Calculated properties

PBEsol gives ordered Mg₀.₄Cd₀.₂Zn₀.₄O (R3m) (remark: doubtful) a static dielectric constant of 9. r2SCAN-L gives ordered GaP₀.₅As₀.₃₇₅Sb₀.₁₂₅ (P3m1) a formation energy from the elements of -0.4 eV/atom. r2SCAN+D3(BJ) predicts that magnesium dibromide (R3̄m) has a mean atomic volume of 27 Å³/atom. HSE06 predicts that Sr₂SeH₂ (I4/mmm) (+4.5% shear deformation between [110] and [001]) has a calculated Eg of 3.1 eV. HISS gives Ti₃Cu₄ (I4/mmm) (uniaxial strain ε = +1% along [001]) a density of electronic states g(E) within roughly 0.2 eV on either side of the Fermi level of 0.305 states/eV per atom, an electron spin polarization in an energy window around EF of 4.67 %, a largest local spin magnetic moment μ_spin of 0.703 μ_B, an elastic strain energy of 0.601 meV/atom and an applied uniaxial stress (σ > 0 for tension) of 1.403 GPa. In the lab, unstrained Ti3Cu4 (I4/mmm) shows an ordered moment of 0.17 μB (single crystal, for Ti, 5 K, single-crystal neutron diffraction). PBEsol predicts that LuCuSe2 (R-3m) has a mean atomic volume of 27 Å³/atom. r2SCAN+D3(BJ)-ATM predicts that TiSi₃C₄ (Pmm2) has a static dielectric constant of 14. HSE06 gives ZnGeTeO₆ (P312) a calculated lowest direct band-gap energy E_dir of 4.071 eV. r2SCAN+D3(BJ) gives ordered In₀.₅Al₀.₂₅Ga₀.₂₅S₀.₂₅Se₀.₇₅ (Cm) a calculated Eg of 1.5 eV. HSE06 predicts that Li₂TlBiBr₆ (R3̄) has a calculated lowest direct band-gap energy E_dir of 3.683 eV. MS1 gives LiSnF₃ (R3m) a mean atomic volume of 14 Å³/atom. PBEsol predicts that NaRhSe₂ (R3̄m) has a formation energy from the elements of -0.7 eV/atom. LDA predicts that Heusler HfPd₂Sn has a density of electronic states g(E) within roughly 0.2 eV on either side of the Fermi level of 0.397 states/eV per atom and an average Fermi velocity of 5.290 10⁵ m/s. PBEsol predicts that ordered Mg₀.₄Zn₀.₆S₀.₆Te₀.₄ (R3m) has a bulk elastic modulus of 55 GPa. r2SCAN predicts that LiHg₂BSe₄ (I4̄) ((001) plane strained biaxially by +3%, remaining dimensions unchanged) has a mean distance to the closest neighbouring atom of 2.319 Å, a minimum first-shell distance around Li of 2.571 Å and a maximum first-shell Li–neighbour separation r_max of 2.571 Å. HSE06 gives Bi₂GeO₅ (Cmc2₁) a calculated lowest direct band-gap energy E_dir of 3.860 eV. Experiment gives Bi2GeO5 (orthorhombic, Cmc21) an optical gap of 3.35 eV (powder, nanostructure, from absorption edge near 370 nm, nanosheet microflowers, UV-vis diffuse reflectance). PET-OMat-S (machine-learned potential) predicts that Ca₂PdIn (Cmmm) (remark: doubtful: it relaxed to a cell whose proportions differ from the given one's by over 8%) has a mean atomic volume of 25 Å³/atom. r2SCAN gives NbRh₂ (Fd3̄m) a formation energy from the elements of -0.2 eV/atom. r2SCAN predicts that Na₂CoSnO₄ (P2/m) has a conduction-band effective mass of 0.49 m_0. PBEsol gives K2NaSb (F-43m) a min. optical phonon freq. at Γ (imag. as negative) of 77.88 cm-1 and a birefringence (ne − no) of 0.000. PBEsol gives TiNb₂GaC₃ (R3m) (remark: doubtful: the cell is unstable against strain in DFT) an elastic stiffness coefficient c11 of 353.8 GPa, an elastic stiffness coefficient c12 of 122.4 GPa, an elastic stiffness coefficient c13 of 141.4 GPa, an elastic stiffness coefficient c33 of 246.2 GPa and an elastic stiffness coefficient c44 of -63.30 GPa. PBE0 gives Mg₆ZnS₂Se₅ (R3m) a calculated lowest direct band-gap energy E_dir of 3.741 eV. PET-OMat-S (machine-learned potential) predicts that MgCu2GeTe3Se (Cm) (remark: without LO-TO splitting) has a highest optical phonon frequency at Γ of 264 cm-1. HSE06 gives GeSi4C5 (I-4) a calculated Eg of 2.3 eV.